Calculations on NiSi2 (space group Fm-3m, no. 225) with HSE06 (remark: without LO-TO splitting) yield a highest Γ-point phonon frequency of 334 cm-1.

Calculations on HfSiTi (space group P4/nmm, no. 129) (+2.4% uniaxial strain along [110], other dimensions held) with r2SCAN (remark: without LO-TO splitting) yield a highest Γ-point phonon frequency of 355 cm-1.

With HSE06, we obtain for NaAuF6 (space group R-3m) (at 1.5 GPa) (remark: doubtful: two programs disagree under PBEsol; without LO-TO splitting) a highest Γ-point phonon frequency of 645 cm-1.

Calculations on CoSc3 (space group P63/mmc, no. 194) (on the lattice of Sc3Sn) with PBEsol (remark: doubtful: the cells may be in different spin or electronic states, so their differences needn't come from the stated change; without LO-TO splitting) yield a highest Γ-point phonon frequency of 236 cm-1.

With r2SCAN, we obtain for YInSe2 (space group R3m) (remark: without LO-TO splitting) a highest Γ-point phonon frequency of 197 cm-1.

Measurements on NiSi (Pnma) find a highest zone-centre phonon of 398 cm⁻¹ (film, Raman scattering at room temperature). Calculations on NiSi (space group Pmmn, no. 59) (+3.38% shear strain between [001] and [010]) with rev-vdW-DF2 (remark: without LO-TO splitting) yield a highest Γ-point phonon frequency of 406 cm-1.

With PBEsol, we obtain for Cu4SSeTe2 (space group P3m1, no. 156) (+3% biaxial strain in the (10-10) plane) (remark: without LO-TO splitting) a highest Γ-point phonon frequency of 287 cm-1.

With PET-MAD-S 1.6 (machine-learned potential), we obtain for Li2HgSiSe2Te2 (space group Fmm2) (+1.2% shear strain between [010] and [100]) (remark: without LO-TO splitting) a highest Γ-point phonon frequency of 399 cm-1.

Measurements on GeO2 (rutile, P42/mnm) find a highest zone-centre phonon of 870 cm⁻¹ (B2g Raman). With r2SCAN, we obtain for GeO2 (space group I4/m, no. 87) (remark: without LO-TO splitting) a highest Γ-point phonon frequency of 836 cm-1.

With PET-OMat-S (machine-learned potential), we obtain for AlAs3Ga2InSb (space group Cm, no. 8) (+1% biaxial strain in the (100) plane) (remark: without LO-TO splitting) a highest Γ-point phonon frequency of 326 cm-1.

With r²SCAN+D3(BJ), we obtain for Br2ClY (space group C2/m, no. 12) (+0.75% biaxial strain in the (001) plane) (remark: without LO-TO splitting) a highest Γ-point phonon frequency of 260 cm-1.

With PET-OMAD-S (machine-learned potential), we obtain for As2Ga5PSb2 (space group R3m, no. 160) (remark: without LO-TO splitting) a highest Γ-point phonon frequency of 341 cm-1.

With PBEsol, we obtain for As2Mo (space group C2/m, no. 12) (remark: without LO-TO splitting) a highest Γ-point phonon frequency of 307 cm-1.

With HSEsol, we obtain for NbRuTaV (space group P4mm, no. 99) (remark: without LO-TO splitting) a highest Γ-point phonon frequency of 298 cm-1.

With PBEsol, we obtain for AlCsF4 (space group P4/mmm, no. 123) (remark: without LO-TO splitting) a highest Γ-point phonon frequency of 676 cm-1.

With PBEsol, we obtain for AuCsF5 (space group C2/m, no. 12) (remark: without LO-TO splitting) a highest Γ-point phonon frequency of 596 cm-1.

With PET-MAD-S 1.6 (machine-learned potential), we obtain for HgRb2Se (space group Fm-3m, no. 225) (remark: without LO-TO splitting) a highest Γ-point phonon frequency of 86 cm-1.

Calculations on C6N4 (space group P21/c, no. 14) (at 1 GPa) with r²SCAN+D3(BJ) (remark: without LO-TO splitting) yield a highest Γ-point phonon frequency of 2338 cm-1.

Experimentally, CuO2Sr (Cmcm) has a highest zone-centre phonon of 580 cm⁻¹ (single crystal, polarized far-infrared reflectivity fit). Calculations on tetragonal CuO2Sr with PBEsol (remark: without LO-TO splitting) yield a highest Γ-point phonon frequency of 519 cm-1.

With MACE-MPA-0 (machine-learned potential), we obtain for Pd5Ta (space group Cmmm, no. 65) (+2.4% biaxial strain in the (010) plane) (remark: without LO-TO splitting) a highest Γ-point phonon frequency of 194 cm-1.

Calculations on BGa2InP4 (space group R3m, no. 160) (-0.5% biaxial strain in the (0001) plane) with PET-OMat-S (machine-learned potential) (remark: without LO-TO splitting) yield a highest Γ-point phonon frequency of 706 cm-1.

With PBEsol, we obtain for Mg2Cu3Bi (space group R-3m) (remark: without LO-TO splitting) a highest Γ-point phonon frequency of 267 cm-1.

With PET-MAD-S 1.6 (machine-learned potential), we obtain for AgLaSi (space group I41md, no. 109) (-1.2% biaxial strain in the (001) plane) (remark: without LO-TO splitting) a highest Γ-point phonon frequency of 300 cm-1.

Calculations on Pb3STe3Zn (space group R3m, no. 160) (on the lattice of Hg3ZnSTe3) with PBEsol (remark: without LO-TO splitting) yield a highest Γ-point phonon frequency of 344 cm-1.